Task: estimate the DFT-r2SCAN result for BaSrBiSbO6 (space group F-43m, cubic).
Answer: formation energy -2.24 eV/atom

Task: estimate the SevenNet-0 (machine-learned potential) result for BaYO6I (space group P312, trigonal).
Answer: bulk modulus 70 GPa

Task: estimate the DFT (LDA) result for TiTaNiAl5 (space group P2, monoclinic) (remark: doubtful: it includes the strain energy of another functional's geometry).
Answer: formation energy -0.31 eV/atom

Q: What does MACE-MPA-0 (machine-learned potential) give for Pd3Si4 (space group R-3m, rhombohedral)?
A: The volume is 16.0 Å³/atom.

In the lab, AlN (P63mc) shows a volume of 10.43 Å³/atom (diffraction).
Q: What does DFT-r2SCAN give for AlN (space group Fm-3m)?
A: The volume is 8.2 Å³/atom.

Task: estimate the DFT (LDA) result for MnFeGe (space group Pmmn) (+2.4% biaxial strain in the (001) plane).
Answer: density of states within about 0.2 eV of the Fermi level 0.719 states/eV per atom, spin polarisation near the Fermi level -21.71 %, largest spin moment on one atom 2.539 μB, magnetocrystalline anisotropy (positive for an easy axis) -0.074 meV/atom, magnetocrystalline anisotropy per volume (positive for an easy axis) -0.957 MJ/m³ and orbital moment of the most magnetic element 0.036 μB

Q: What does GW (G0W0 from HSE06) give for Al6Si5 (space group R-3c) (-1% uniaxial strain along [0001])?
A: The computed band gap is 0.97 eV.

Task: estimate the DFT (LDA) result for ordered AlP0.75As0.25 (space group R3m, rhombohedral) (lattice fixed to that of Ga4P3As).
Answer: hole mass (harmonic mean over directions) 0.341 m_e

Task: estimate the PET-OMat-S (machine-learned potential) result for La3Fe2Co6Ni (space group R-3m, rhombohedral).
Answer: bulk modulus 86 GPa

Task: estimate the PET-MAD-S 1.6 (machine-learned potential) result for RaSr2Pb6As6 (space group P-31m, trigonal).
Answer: volume 32.1 Å³/atom

Task: estimate the DFT-PBEsol result for NaBa2O6I (space group Fm-3m).
Answer: shear modulus (Hill average) 52.10 GPa, Young's modulus (Hill average) 130.2 GPa, elastic constant C11 161.5 GPa, elastic constant C12 49.39 GPa, elastic constant C44 49.62 GPa and Poisson's ratio (Hill average) 0.250

Q: What does DFT-PBEsol give for Mg6ZnGa2 (space group P-62m, hexagonal) (remark: without LO-TO splitting)?
A: The highest zone-center phonon is 251 cm-1.

Q: What does DFT-PBEsol give for BaPbHf2O6 (space group Pmm2) (+4.5% shear strain between [001] and [010]) (remark: doubtful)?
A: The hole mass (harmonic mean over directions) is 1.603 m_e.

Q: What does vdW-DF-C09 give for Pb2TiTaO6 (space group P4/mmm, tetragonal)?
A: The magnetic moment is 0.06 μB/atom.

Q: What does SevenNet-0 (machine-learned potential) give for CrPtF6 (space group P-1, triclinic) (remark: doubtful)?
A: The shear modulus (Hill average) is 21.24 GPa, the Young's modulus (Hill average) is 53.53 GPa, the highest zone-centre vibration of the computed cell is 568.5 cm⁻¹, the Poisson's ratio (Hill average) is 0.260, the longitudinal speed of sound in a polycrystal is 3.381 km/s and the transverse speed of sound in a polycrystal is 1.926 km/s.

Task: estimate the DFT-r2SCAN result for Ba5MgTe5S (space group Cm, monoclinic).
Answer: volume 39.7 Å³/atom